{"formula": "WZrC2 (11-20) surface", "sg": "P-6m2", "case": "7.6 Å thin film", "xc": "AM05", "remark": "doubtful: it includes the strain energy of another functional's geometry", "surface energy [J/m^2]": 2.8}
{"formula": "ZrGeTe4 (110) surface", "sg": "Cmc21", "case": "11.5 Å thin film", "xc": "r2SCAN meta-GGA", "theoretical minimum direct band gap [eV]": 0.758}
{"formula": "ZrHfN2", "sg": "P-3m1", "xc": "SevenNet-0 (machine-learned potential)", "elastic constant C44 [GPa]": 121.9, "Poisson's ratio (Voigt–Reuss–Hill average)": 0.340}
{"formula": "NaCl-type CaSe (001) surface", "case": "5.9 Å thin film", "xc": "DFT (PBE)", "remark": "doubtful: it includes the strain energy of another functional's geometry", "surface energy [J/m^2]": 0.4}
{"formula": "ZnGaInO4 (11-20) surface", "sg": "R3m", "case": "6.7 Å thin film", "xc": "r2SCAN meta-GGA", "IP [eV]": 6.5}
{"formula": "Ga3Se2S", "sg": "Cm", "case": "free-standing 2D crystal, 1-layer", "xc": "DFT-LDA", "remark": "doubtful", "hole conductivity effective mass (directional harmonic mean) [m_0]": 2.195}
{"formula": "RhPt", "sg": "R-3m", "xc": "DFT (PBEsol)", "near-Fermi-level density of states (DOS, window half-width ≈ 0.2 eV) [states/eV per atom]": 1.682, "average band velocity magnitude at EF [10⁵ m/s]": 4.354}
{"formula": "In2TeSe", "sg": "R3m", "xc": "PBE+D3(BJ)", "remark": "without LO-TO splitting", "top zone-centre optical mode [cm-1]": 209}
{"formula": "GaAl3O6", "sg": "R3", "case": "neutral O vacancy (site 2 of 2), 40-atom cell, from the pure elements", "xc": "PBE+D3", "remark": "doubtful: it includes the strain energy of another functional's geometry", "formation energy [eV]": 6.6}
{"formula": "AlIn6 (110) surface", "sg": "C2/m", "case": "9.6 Å thin film", "xc": "r2SCAN+D3(BJ)-ATM", "remark": "doubtful: it includes the strain energy of another functional's geometry", "surface energy [J/m^2]": 0.5}
{"formula": "FeNi (10-10) surface", "sg": "R-3m", "case": "5.8 Å thin film", "xc": "DFT (PBEsol)", "remark": "doubtful: it includes the strain energy of another functional's geometry", "surface energy [J/m^2]": 2.6}
{"formula": "CdAgLi2", "case": "(100) slab, film thickness ~11 Å, {110}-oriented with respect to the parent cubic axes, Au in place of the outermost Ag", "xc": "DFT (PBE)", "vacuum work function [eV]": 3.5}
{"formula": "Rb2Al2As2O7", "sg": "Imm2", "case": "N substituting for O (3-fold site), 7.14% N", "xc": "DFT (PBEsol)", "total magnetic moment per cell [Bohr magnetons]": 1, "largest atomic spin magnetic moment [Bohr magnetons]": 0.555}
{"formula": "IrTaSi2 (100) surface", "sg": "Pmn21", "case": "8.3 Å thin film", "xc": "DFT (PBEsol)", "vacuum work function [eV]": 4.8}
{"formula": "AlGa2P2As (010) surface", "sg": "Cm", "case": "5.9 Å thin film", "xc": "SevenNet-0 (machine-learned potential)", "surface energy [J/m^2]": 0.7}
{"formula": "AgAl", "sg": "P4/mmm", "case": "V_Al⁰ defect (next to 4 Ag and 8 Al), 24 atoms per supercell", "xc": "r2SCAN meta-GGA", "remark": "doubtful", "near-Fermi-level density of states (DOS, window half-width ≈ 0.4 eV) [states/eV per atom]": 0.266}
{"formula": "CdAu2Ca", "case": "(110) slab, ~7 Å thick, outermost Ca replaced by Mg", "xc": "DFT (PBEsol)", "remark": "doubtful", "near-Fermi-level density of states (DOS, window half-width ≈ 0.2 eV) [states/eV per atom]": 0.357}
{"formula": "Zn2Ru3FeGe2", "sg": "I4mm", "xc": "PET-OMat-S (machine-learned potential)", "E_f [eV atom⁻¹]": -0.1}
{"formula": "NbRuSr2O6", "sg": "I4/m", "xc": "MACE-MPA-0 (machine-learned potential)", "minimum optical phonon frequency ω_min at the Γ point (imaginary modes negative) [cm-1]": -44.59}
{"formula": "Rb2S", "case": "(111) slab, ~9 Å thick, outermost Rb replaced by K", "xc": "WC", "IP [eV]": 2.9}
{"formula": "AuSb2", "sg": "Pa-3", "case": "Ge substituting for Sb, 1 in 16", "xc": "DFT (PBE)", "substitution energy [eV]": 0.3}
{"formula": "WSO2", "sg": "P4/mmm", "xc": "DFT (PBEsol)", "remark": "doubtful: the cell and its end members may not have kept one structure", "enthalpy of mixing ΔH_mix from the Pm-3m end members WO3 and WS3 [meV/atom]": 15.27}
{"formula": "AlIn2GaO6", "sg": "R3", "xc": "SevenNet-l3i5 (machine-learned potential)", "elastic constant C44 [GPa]": 68.18, "highest Γ-point phonon frequency of the simulation cell [cm-1]": 635.4, "enthalpy of mixing ΔH_mix from the R3 end members In3GaO6 and Al3GaO6 [meV/atom]": 30.21, "Poisson's ratio (Voigt–Reuss–Hill average)": 0.293, "longitudinal wave speed cL in a polycrystal [km s⁻¹]": 6.464, "shear sound speed (polycrystalline) [km s⁻¹]": 3.497}
{"formula": "AlGaO3", "sg": "R3c", "xc": "DFT (PBEsol)", "E_f [eV atom⁻¹]": -2.5}
{"formula": "RuFeBiTiO6", "sg": "R3", "xc": "DFT (PBEsol)", "net magnetic moment μ [μB per atom]": 0.5}
{"formula": "BiSnSbS4", "sg": "R3m", "xc": "rVV10", "volume [Å3/atom]": 26}
{"formula": "Pb2SeSO6", "case": "free-standing 2D crystal", "xc": "HSEsol", "remark": "doubtful: it includes the strain energy of another functional's geometry", "enthalpy of mixing from the two-dimensional end members PbSeO3 and PbSO3 of the same structure type [meV/atom]": 1.828}
{"formula": "rock-salt ScN", "sg": "Fm-3m", "case": "(001) surface, 18.0 Å film", "xc": "HSE06 hybrid DFT", "IP [eV]": 4.0}
{"formula": "In2NAs (100) surface", "sg": "Pmn21", "case": "5.8 Å thin film", "xc": "r2SCAN meta-GGA", "EA [eV]": 4.5}
{"formula": "PdPtTe4 (010) surface", "sg": "P21/c", "case": "10.2 Å thin film", "xc": "DFT (PBEsol)", "vacuum work function [eV]": 4.5}
{"formula": "Sn4As3P", "sg": "Pm-3m", "xc": "DFT (PBE)", "near-Fermi-level density of states (DOS, window half-width ≈ 0.4 eV) [states/eV per atom]": 0.366}
{"formula": "zircon-type HfSiO4", "xc": "DFT (PBE)", "volume [Å3/atom]": 11, "experiment": "volume 10.73 Å³/atom (diffraction)"}